{"formula": "FrNaHgF6", "sg": "P312", "xc": "HSE06", "sizes of the largest moments within atomic spheres (Hg) [μB]": 0.60, "sizes of the largest moments within atomic spheres (F) [μB]": 0.24}
{"formula": "Rb2NaCrBr6", "sg": "Fm-3m, cubic", "xc": "HSE06", "sizes of the largest moments within atomic spheres (Cr) [μB]": 2.90}
{"formula": "LaAl12O19", "sg": "P63mc, hexagonal", "xc": "HSE06", "sizes of the largest moments within atomic spheres (La) [μB]": 0.25}
{"formula": "Mg2CoI6", "sg": "P-31m", "xc": "HSE06", "sizes of the largest moments within atomic spheres (Co) [μB]": 2.66}
{"formula": "Mn2V3Sb(PO4)6", "sg": "P1", "xc": "HSE06", "sizes of the largest moments within atomic spheres (Mn) [μB]": 4.34, "sizes of the largest moments within atomic spheres (V) [μB]": 1.53}
{"formula": "NdCu6O8Cl", "sg": "Fm-3m, cubic", "xc": "HSE06", "remark": "4f moments left out", "sizes of the largest moments within atomic spheres (Cu) [μB]": 0.71}
{"formula": "MgVBO4", "sg": "Cmcm, orthorhombic", "xc": "HSE06", "sizes of the largest moments within atomic spheres (V) [μB]": 1.50}
{"formula": "AgTi4Se8", "sg": "R-3m, rhombohedral", "xc": "HSE06", "sizes of the largest moments within atomic spheres (Ti) [μB]": 0.28}
{"formula": "Ni2PdF6", "sg": "P-31m, trigonal", "xc": "HSE06", "sizes of the largest moments within atomic spheres (Ni) [μB]": 1.75, "sizes of the largest moments within atomic spheres (Pd) [μB]": 1.48}
{"formula": "CrAm2TaO6", "sg": "C2/m, monoclinic", "xc": "HSE06", "sizes of the largest moments within atomic spheres (Am) [μB]": 6.19, "sizes of the largest moments within atomic spheres (Cr) [μB]": 2.37}
{"formula": "Am2TiO3", "sg": "Immm, orthorhombic", "xc": "HSE06", "sizes of the largest moments within atomic spheres (Am) [μB]": 6.07}
{"formula": "TlAgIrBr6", "sg": "P312", "xc": "HSE06", "sizes of the largest moments within atomic spheres (Ir) [μB]": 0.17, "sizes of the largest moments within atomic spheres (Ag) [μB]": 0.12, "sizes of the largest moments within atomic spheres (Tl) [μB]": 0.10}
{"formula": "usovite-type Ba2CaCuCr2F14", "xc": "HSE06", "sizes of the largest moments within atomic spheres (Cr) [μB]": 2.40, "sizes of the largest moments within atomic spheres (Cu) [μB]": 0.82}
{"formula": "NaLuFeO3", "sg": "Cmcm, orthorhombic", "xc": "HSE06", "sizes of the largest moments within atomic spheres (Fe) [μB]": 3.08}
{"formula": "PbYbCuSe3", "sg": "Cmcm, orthorhombic", "xc": "HSE06", "sizes of the largest moments within atomic spheres (Yb) [μB]": 0.93}
{"formula": "α-Cu(NO3)2", "xc": "HSE06", "sizes of the largest moments within atomic spheres (Cu) [μB]": 0.76}
{"formula": "GaPaV2O8", "sg": "Cmmm, orthorhombic", "xc": "HSE06", "sizes of the largest moments within atomic spheres (V) [μB]": 0.77}
{"formula": "MnPdO4", "sg": "C2/m, monoclinic", "xc": "HSE06", "sizes of the largest moments within atomic spheres (Mn) [μB]": 2.72}
{"formula": "TlAgCoCl4", "sg": "I-4, tetragonal", "xc": "HSE06", "sizes of the largest moments within atomic spheres (Co) [μB]": 2.62}
{"formula": "FeNpI6", "sg": "P-31m, trigonal", "xc": "HSE06", "sizes of the largest moments within atomic spheres (Fe) [μB]": 3.67, "sizes of the largest moments within atomic spheres (Np) [μB]": 3.15}
{"formula": "KMgMoCl6", "sg": "P-31c", "xc": "HSE06", "sizes of the largest moments within atomic spheres (Mo) [μB]": 2.12}
{"formula": "La10Os2I15", "sg": "P-1, triclinic", "xc": "HSE06", "sizes of the largest moments within atomic spheres (Os) [μB]": 0.12}
{"formula": "Ti4GeTe8", "sg": "R3m, rhombohedral", "xc": "HSE06", "sizes of the largest moments within atomic spheres (Ti) [μB]": 0.91}
{"formula": "tetragonal SrCrO3", "sg": "P4/mmm, tetragonal", "xc": "HSE06", "sizes of the largest moments within atomic spheres (Cr) [μB]": 1.67, "experimental value": "ordered moment = 0.8 μB (tetragonal perovskite, for Cr, minority tetragonal phase)"}
{"formula": "Cs2OsH7", "sg": "C2/c, monoclinic", "xc": "HSE06", "sizes of the largest moments within atomic spheres (Os) [μB]": 0.25}
{"formula": "LuFePoO6", "sg": "P-31c, trigonal", "xc": "HSE06", "sizes of the largest moments within atomic spheres (Fe) [μB]": 4.06}
{"formula": "RuIrO4", "sg": "I41md", "xc": "HSE06", "sizes of the largest moments within atomic spheres (Ru) [μB]": 1.01, "sizes of the largest moments within atomic spheres (Ir) [μB]": 0.38}
{"formula": "Rb2MoF7", "sg": "Pmn21, orthorhombic", "xc": "HSE06", "sizes of the largest moments within atomic spheres (Mo) [μB]": 0.56}
{"formula": "CaTi3O(PO4)3", "sg": "P21/m, monoclinic", "xc": "HSE06", "sizes of the largest moments within atomic spheres (Ti) [μB]": 0.73}
{"formula": "Ca2NiWO6", "sg": "C2/m, monoclinic", "xc": "HSE06", "sizes of the largest moments within atomic spheres (Ni) [μB]": 1.72, "experimental value": "Ca2NiWO6 (P21/c): ordered moment = 1.94 μB (for Ni, at 10 K, by neutron diffraction, on a powder)"}
{"formula": "InSn3I8", "sg": "R-3m, rhombohedral", "xc": "HSE06", "sizes of the largest moments within atomic spheres (In) [μB]": 0.31}
{"formula": "SrFeF5", "sg": "Immm", "xc": "HSE06", "sizes of the largest moments within atomic spheres (Fe) [μB]": 4.09, "sizes of the largest moments within atomic spheres (F) [μB]": 0.11}